Sr2I3Br (space group P21) by r²SCAN+rVV10 (remark: without LO-TO splitting) => ω<sub>max</sub>(Γ) 140 1/cm
Cu<sub>2</sub>Te (space group Fm-3m) by HSE06 (remark: without LO-TO splitting) => ω<sub>max</sub>(Γ) 106 1/cm
hexagonal CoLiO₂ (space group P6₃/mmc) by r²SCAN+U (remark: without LO-TO splitting) => ω<sub>max</sub>(Γ) 685 1/cm; vs experimental value: CoLiO2 (R-3m): highest zone-centre phonon = 594 cm⁻¹ (powder, Raman mapping)
Na<sub>2</sub>O<sub>3</sub>Sn<sub>2</sub> (space group P1) by r²SCAN (remark: without LO-TO splitting) => ω<sub>max</sub>(Γ) 629 1/cm
ClTe (space group R-3m) by r²SCAN+D4 (remark: without LO-TO splitting) => ω<sub>max</sub>(Γ) 240 1/cm
BaF<sub>6</sub>Te (space group Fdd2) by r²SCAN (remark: without LO-TO splitting) => ω<sub>max</sub>(Γ) 628 1/cm
cubic perovskite F<sub>3</sub>PbRb by r²SCAN+rVV10 (remark: without LO-TO splitting) => ω<sub>max</sub>(Γ) 199 1/cm
InNbO<sub>6</sub>W (space group Imma) by r²SCAN (remark: without LO-TO splitting) => ω<sub>max</sub>(Γ) 958 1/cm
NaO<sub>6</sub>Te<sub>2</sub> (space group C2/m) by PBEsol (remark: without LO-TO splitting) => ω<sub>max</sub>(Γ) 696 1/cm
orthorhombic perovskite CaHfO<sub>3</sub> by r²SCAN (remark: without LO-TO splitting) => ω<sub>max</sub>(Γ) 793 1/cm
BeF<sub>6</sub>K<sub>2</sub>Mg (space group Fm-3m) by r²SCAN (remark: without LO-TO splitting) => ω<sub>max</sub>(Γ) 504 1/cm
Zn7BeSi4O16 (space group P2) by r²SCAN (remark: without LO-TO splitting) => ω<sub>max</sub>(Γ) 966 1/cm
C<sub>2</sub>CaN<sub>2</sub>S<sub>2</sub> (space group P-4m2) by r²SCAN (remark: without LO-TO splitting) => ω<sub>max</sub>(Γ) 2063 1/cm
HO<sub>2</sub>ScSr (space group P4/mmm) by r²SCAN (remark: without LO-TO splitting) => ω<sub>max</sub>(Γ) 1734 1/cm
AgLiS<sub>2</sub>Zn (space group P2/m) by r²SCAN+rVV10 (remark: without LO-TO splitting) => ω<sub>max</sub>(Γ) 415 1/cm
BiCdIO<sub>2</sub> (space group Cmc2<sub>1</sub>) by r²SCAN+rVV10 (remark: without LO-TO splitting) => ω<sub>max</sub>(Γ) 564 1/cm
Cs<sub>2</sub>O<sub>6</sub>UZr (space group Fm-3m) by LDA (remark: without LO-TO splitting) => ω<sub>max</sub>(Γ) 757 1/cm
trigonal Cl₂LiRb (space group P3₁21) by r²SCAN (remark: without LO-TO splitting) => ω<sub>max</sub>(Γ) 410 1/cm
Bi<sub>2</sub>MgO<sub>6</sub>Ti (space group R3) by HSE06 (remark: without LO-TO splitting) => ω<sub>max</sub>(Γ) 720 1/cm
CaO<sub>5</sub>SiSn (space group C2/c) by r²SCAN (remark: without LO-TO splitting) => ω<sub>max</sub>(Γ) 958 1/cm
Cs2ZrSnTe4 (space group C2/c) by r²SCAN+rVV10 (remark: without LO-TO splitting) => ω<sub>max</sub>(Γ) 188 1/cm
ClITl (space group I4/mmm) by r²SCAN+rVV10 (remark: without LO-TO splitting) => ω<sub>max</sub>(Γ) 188 1/cm
As<sub>4</sub>CdMgSi<sub>2</sub> (space group Pc) by r²SCAN+rVV10 (remark: without LO-TO splitting) => ω<sub>max</sub>(Γ) 407 1/cm
O<sub>6</sub>Pb<sub>3</sub>Ti (space group R3) by r²SCAN (remark: without LO-TO splitting) => ω<sub>max</sub>(Γ) 641 1/cm